DFT results

Q: What does r2SCAN meta-GGA give for CH6B6As (P-3m1)?
A: The atomic volume is 9.8 Å³ per atom.

Q: What does r2SCAN meta-GGA give for intermetallic Rh3PbBi2 (P6/mmm)?
A: The atomic volume is 21.4 Å³ per atom.

Q: What does r2SCAN meta-GGA give for the sodium bismuth sulfide NaBiS2 (C2/c)?
A: The atomic volume is 24.2 Å³ per atom.

Q: What does r2SCAN meta-GGA give for the thallium yttrium telluride TlYTe2 (R-3m)?
A: The atomic volume is 35.0 Å³ per atom.

Task: estimate the r2SCAN meta-GGA result for the lithium nickel boride LiNiB (Cmcm).
Answer: atomic volume 11.2 Å³ per atom

Task: estimate the r2SCAN meta-GGA result for the titanium selenide TiSe (P-6m2).
Answer: atomic volume 17.1 Å³ per atom
Experimentally, TiSe (P63/mmc) has a volume of 17.06 Å³/atom (diffraction).

Q: What does DFT (PBEsol) give for intermetallic YbZn5 (P6/mmm)?
A: The atomic volume is 16.3 Å³ per atom.

Task: estimate the r2SCAN+rVV10 result for the silver barium tin telluride Ag2BaSnTe4 (I222).
Answer: atomic volume 33.5 Å³ per atom

Task: estimate the r2SCAN meta-GGA result for the silver niobium oxide AgNbO3 (R-3).
Answer: atomic volume 13.5 Å³ per atom
In the lab, AgNbO3 (Pbcm) shows a volume of 12.15 Å³/atom (292 K, diffraction).

Q: What does r2SCAN meta-GGA give for intermetallic Li5In2Al2 (P-3m1)?
A: The atomic volume is 17.4 Å³ per atom.

Task: estimate the r2SCAN meta-GGA result for RuH3 (Pm-3m).
Answer: atomic volume 5.5 Å³ per atom

Q: What does r2SCAN+rVV10 give for the lithium mercury chloride Li2HgCl4 (I-42m)?
A: The atomic volume is 23.7 Å³ per atom.

Task: estimate the r2SCAN+rVV10 result for Cs4BaI6 (I4/mmm).
Answer: atomic volume 46.5 Å³ per atom

Q: What does r2SCAN meta-GGA give for the barium chromium selenide BaCrSe2 (Pmmn)?
A: The atomic volume is 27.6 Å³ per atom.

Q: What does r2SCAN meta-GGA give for Y2Cu2Al (Cmmm)?
A: The atomic volume is 20.2 Å³ per atom.

Task: estimate the HSE06 hybrid DFT result for Ba3 Ge1 H1 N3 (R3m).
Answer: atomic volume 21.2 Å³ per atom

Q: What does r2SCAN+rVV10 give for the cesium sodium arsenide CsNa2As (Fm-3m)?
A: The atomic volume is 28.0 Å³ per atom.

Task: estimate the r2SCAN+rVV10 result for the cesium nickel arsenide CsNi2As2 (I4/mmm).
Answer: atomic volume 22.3 Å³ per atom

Task: estimate the r2SCAN+rVV10 result for MoO2F2 (Cmcm).
Answer: atomic volume 12.6 Å³ per atom

Task: estimate the DFT (PBEsol) result for intermetallic LuMgRhPt (F-43m).
Answer: atomic volume 16.9 Å³ per atom

Task: estimate the r2SCAN+rVV10 result for Li2SiN2 (I-42d).
Answer: atomic volume 9.1 Å³ per atom

Q: What does r2SCAN meta-GGA give for intermetallic Mg2Hf (I4/mmm)?
A: The atomic volume is 21.7 Å³ per atom.

Q: What does r2SCAN meta-GGA give for the mercury molybdenum oxide Hg2Mo2O7 (P-1)?
A: The atomic volume is 15.1 Å³ per atom.

Task: estimate the rev-vdW-DF2 result for the barium niobium oxide BaNb2O6 (P-31m).
Answer: atomic volume 15.6 Å³ per atom
When BaNb2O6 (P21/c) is measured, the volume is 13.86 Å³/atom (diffraction).

Task: estimate the r2SCAN+rVV10 result for Cs2 Se5 Si2 (C2/c).
Answer: atomic volume 33.7 Å³ per atom

Q: What does r2SCAN meta-GGA give for the hafnium germanide Hf3Ge2 (P4/mbm)?
A: The atomic volume is 18.8 Å³ per atom.

Q: What does r2SCAN+rVV10 give for Cd1 Se4 Si1 Sn1 (I-4)?
A: The atomic volume is 25.6 Å³ per atom.

Task: estimate the r2SCAN meta-GGA result for the copper cobalt rhodium oxide Cu2CoRhO4 (R-3m).
Answer: atomic volume 10.7 Å³ per atom

Q: What does r2SCAN meta-GGA give for the yttrium aluminum carbide YAl2C2 (P-3m1)?
A: The atomic volume is 12.8 Å³ per atom.

Task: estimate the r2SCAN+rVV10 result for Br1 Ga1 O1 (Pmmn).
Answer: atomic volume 17.5 Å³ per atom

Q: What does r2SCAN meta-GGA give for intermetallic ThRu (Pm-3m)?
A: The atomic volume is 22.4 Å³ per atom.

Task: estimate the DFT (PBEsol) result for RhPd4InSe (P4/mmm).
Answer: atomic volume 15.9 Å³ per atom